Computed values

compound & symmetry & case & method & remark & result & expt. \\
\hline
FrK2F3 & P-3m1, #164 & +1.2% [0001] uniaxial strain & HSE & without LO-TO splitting & highest Γ-point phonon frequency 264 cm-1 & - \\
ScBiSb2Te6 & R3m, #160 & - & rSCAN & doubtful: it includes the strain energy of another functional's geometry & formation energy per atom -0.47 eV/atom & - \\
ordered AlAs0.6Sb0.4 & R3m, #160 & - & GGA-PBEsol & - & V/N 25.3 Å3/atom & - \\
WRuIr2 & I-4m2 & on the lattice of WRuNi2 & PBEsol+SOC & - & calculated bandgap 0.00 eV & - \\
ZnSiN2 & R-3m, #166 & uniaxial ε_[11-20] = +1%, ε⊥ = 0 & r²SCAN & - & average nearest-neighbor distance 1.984 angstrom; distance from silicon to the closest atom in its first coordination shell 1.911 angstrom; largest Si–ligand distance in the first coordination shell 1.927 angstrom & - \\
Ca2LaBiO6 & R-3, #148 & - & r²SCAN & without LO-TO splitting & highest Γ-point phonon frequency 622 cm-1 & - \\
Sr3AuN & Pm-3m, #221 & - & TM & - & V/N 27.4 Å3/atom & - \\
BaSnF6 & Cmme, #67 & - & LDA & doubtful: it includes the strain energy of another functional's geometry & formation energy per atom -3.27 eV/atom & - \\
InGa3AlP5 & R3m, #160 & - & rev-vdW-DF2 & - & calculated Eg^dir 1.010 eV & - \\
NaF2H & P63/mmc, #194 & - & r²SCAN & - & calculated bandgap 7.82 eV & - \\
GaAl3 & Cmmm & - & HSE & doubtful & mean magnitude of the group velocity on the Fermi surface 11.73 10⁵ m/s & - \\
Mg3Te2S & Cc & - & HSE & - & calculated bandgap 3.17 eV & - \\
Mg5Y & P2/m & - & PBEsol+U & - & V/N 24.0 Å3/atom & - \\
PbCd3S4 & Cm & - & GGA-PBEsol & - & bulk modulus K 38 GPa & - \\
Ca4Nb2O9 & P63/m, #176 & - & GGA-PBEsol & - & elastic stiffness constant C13 58.81 GPa; elastic stiffness constant C33 128.2 GPa; elastic stiffness constant C44 43.67 GPa; isotropic Poisson ratio (VRH) 0.297; aggregate compressional wave velocity VP 6.572 km s⁻¹; shear sound speed (polycrystalline) 3.533 km s⁻¹ & - \\
Ti2CN4 & P-3m1, #164 & keeping the Hf2CN4 lattice & GGA-PBEsol & - & wavenumber of the lowest-lying optical phonon at the Brillouin zone centre (negative if imaginary) 41.89 cm-1; mean clamped-ion dielectric constant 10.54; long-wavelength refractive index n∞ averaged over polarisation directions 3.246 & - \\
ZnSiO3 & Amm2, #38 & - & PBE0+SOC & without LO-TO splitting & highest Γ-point phonon frequency 1011 cm-1 & - \\
Ga4Al2N4SbP & Cm & - & PET-OMat-S (machine-learned potential) & - & G_VRH 61.38 GPa; Young's modulus (Voigt–Reuss–Hill average) 155.2 GPa; maximum phonon frequency at Γ (simulation cell) 642.9 cm-1; isotropic Poisson ratio (VRH) 0.265; estimated Vickers hardness (empirical correlation) 9.268 GPa; aggregate compressional wave velocity VP 6.191 km s⁻¹ & - \\
ScInTeS5 & P1, #1 & - & GGA-PBEsol & - & total (electronic + ionic) dielectric constant 16.4 & - \\
NbRhAl2 & P4/mmm, #123 & - & MS0 & doubtful & mean magnitude of the group velocity on the Fermi surface 5.135 10⁵ m/s & - \\
SiTeI & C2/m, #12 & - & HSE12s & - & calculated bandgap 1.81 eV & - \\
LaCo2Al & R-3m & on the lattice of LaPd2Al & r²SCAN & - & calculated bandgap 0.00 eV & - \\
PbBi2S4 & R-3m & - & r²SCAN+rVV10 & - & wavenumber of the lowest-lying optical phonon at the Brillouin zone centre (negative if imaginary) 31.12 cm-1 & - \\
TaTiSi2C4 & P3m1, #156 & - & GGA-PBEsol & - & DOS near EF (about ±0.2 eV) 0.297 states/eV per atom; G_VRH 77.89 GPa; Young's modulus (Voigt–Reuss–Hill average) 206.9 GPa; elastic stiffness constant C11 356.1 GPa; elastic stiffness constant C12 118.7 GPa; elastic stiffness constant C13 122.9 GPa & - \\
ZnAl2Se4 & P-42m, #111 & -0.75% [110] uniaxial strain & HISS & - & V/N 23.6 Å3/atom & unstrained ZnAl2Se4 (I-4): volume = 23.58 Å³/atom (diffraction) \\
MgSiO3 post-perovskite & Cmcm & +2.25% shear strain between [010] and [100] & r²SCAN+D3(BJ)-ATM & - & strain energy Es 1.107 meV atom⁻¹; shear stress 1.948 GPa & - \\
BaCuAl2 & R-3m, #166 & keeping the BaPtAl2 lattice & r²SCAN & - & average nearest-neighbor distance 2.809 angstrom; average nearest-neighbor distance at the 6-coordinate Cu site 2.559 angstrom & - \\
rock-salt InTe & - & - & MACE-MPA-0 (machine-learned potential) & without LO-TO splitting & highest Γ-point phonon frequency 67 cm-1 & - \\
SrPdFeGe2 & F222, #22 & - & HSE & doubtful: the cell isn't fully relaxed & net magnetic moment μ 0.65 μB/atom & - \\
TiO2 & Pca21, #29 & keeping the HfO2 lattice & GGA-PBEsol & - & calculated Eg^dir 2.071 eV & unstrained TiO2 (anatase, I41/amd): smallest direct gap = 3.98 eV (experiment quoted from earlier work) \\
NbRuIrCo & Pmmm, #47 & - & HISS & - & shear sound speed (polycrystalline) 3.696 km s⁻¹; elastic-constant Debye temperature TD 514.5 K & - \\
Ag4Zn & Immm, #71 & - & LDA & - & wavenumber of the lowest-lying optical phonon at the Brillouin zone centre (negative if imaginary) 51.38 cm-1 & - \\